Calculated properties

At the PET-OMat-S (machine-learned potential) level, tetragonal MgAg2Cu (space group No. 119) shows an elastic stiffness constant C44 of 40.54 GPa and a ν_VRH of 0.366.

According to SevenNet-l3i5+D3(BJ) (machine-learned potential), trigonal SnP2O6F2 (space group No. 147) has an elastic stiffness constant C44 of 15.94 GPa and a ν_VRH of 0.139.

According to MACE-MPA-0 (machine-learned potential), trigonal CoNiCu2 (space group No. 156) has an elastic stiffness constant C44 of 51.17 GPa, a ν_VRH of 0.320, a longitudinal sound velocity vl (polycrystalline) of 5.281 km s⁻¹, a transverse sound velocity vt of the polycrystalline aggregate of 2.719 km s⁻¹ and a θD^el of 402.1 K.

At the PET-OMat-S (machine-learned potential) level, C40 tantalum disilicide shows an elastic stiffness constant C44 of 120.4 GPa, a ν_VRH of 0.212, a longitudinal sound velocity vl (polycrystalline) of 6.276 km s⁻¹, a transverse sound velocity vt of the polycrystalline aggregate of 3.795 km s⁻¹ and a θD^el of 509.8 K. As measured, it has a C44 of 143.7 GPa (resonant ultrasound spectroscopy), a Poisson's ratio of 0.1892 (single crystal, resonant ultrasound spectroscopy) and a Debye temperature of 552 K (from elastic constants by resonant ultrasound spectroscopy).

According to MACE-MPA-0 (machine-learned potential), trigonal Hf2TiSiC4 (space group No. 156) (remark: doubtful: it relaxed to a cell whose proportions differ from the given one's by over 8%) has an elastic stiffness constant C44 of 45.68 GPa, a ν_VRH of 0.407, a longitudinal sound velocity vl (polycrystalline) of 4.937 km s⁻¹, a transverse sound velocity vt of the polycrystalline aggregate of 1.950 km s⁻¹ and a θD^el of 275.1 K.

According to PBEsol, tetragonal CsBrF (space group No. 139) has an elastic stiffness constant C44 of 5.06 GPa, a ν_VRH of 0.325, a longitudinal sound velocity vl (polycrystalline) of 2.653 km s⁻¹, a transverse sound velocity vt of the polycrystalline aggregate of 1.352 km s⁻¹ and a θD^el of 145.3 K.

According to PET-OMAD-S (machine-learned potential), tetragonal CaY2Zn2 (space group No. 127) has an elastic stiffness constant C44 of 24.37 GPa, a ν_VRH of 0.349, a longitudinal sound velocity vl (polycrystalline) of 3.785 km s⁻¹, a transverse sound velocity vt of the polycrystalline aggregate of 1.821 km s⁻¹ and a θD^el of 208.9 K.

According to PET-OMat-S (machine-learned potential), trigonal ordered SnCd0.75Hg0.25S2 (space group No. 164) has an elastic stiffness constant C44 of 1.39 GPa, a maximum zone-centre vibrational frequency of the computational cell of 333.1 cm^-1 and a ν_VRH of 0.296.

At the MACE-MPA-0 (machine-learned potential) level, chalcopyrite ZnGeAs2 (space group I-42d) shows an elastic stiffness constant C44 of 36.25 GPa, a ν_VRH of 0.311, a longitudinal sound velocity vl (polycrystalline) of 4.427 km s⁻¹, a transverse sound velocity vt of the polycrystalline aggregate of 2.318 km s⁻¹ and a θD^el of 269.6 K. In experiments on it, the transverse speed of sound is 2.73 km/s and the Debye temperature is 263 K (from elastic constants).

At the PET-MAD-S 1.6 (machine-learned potential) level, Nb2PdSi2 (space group P4/mbm) shows an elastic stiffness constant C44 of 113.4 GPa, a ν_VRH of 0.308, a longitudinal sound velocity vl (polycrystalline) of 6.447 km s⁻¹, a transverse sound velocity vt of the polycrystalline aggregate of 3.394 km s⁻¹ and a θD^el of 455.9 K.

According to PET-OMat-S (machine-learned potential), tetragonal Hf2TiNi (space group No. 123) has an elastic stiffness constant C44 of 64.04 GPa, a ν_VRH of 0.347, a longitudinal sound velocity vl (polycrystalline) of 4.021 km s⁻¹, a transverse sound velocity vt of the polycrystalline aggregate of 1.945 km s⁻¹ and a θD^el of 249.5 K.

According to EAM (force field), rhombohedral PtPdNi2 (space group No. 166) has an elastic stiffness constant C44 of 50.38 GPa, a ν_VRH of 0.358, a longitudinal sound velocity vl (polycrystalline) of 4.325 km s⁻¹, a transverse sound velocity vt of the polycrystalline aggregate of 2.037 km s⁻¹ and a θD^el of 291.1 K.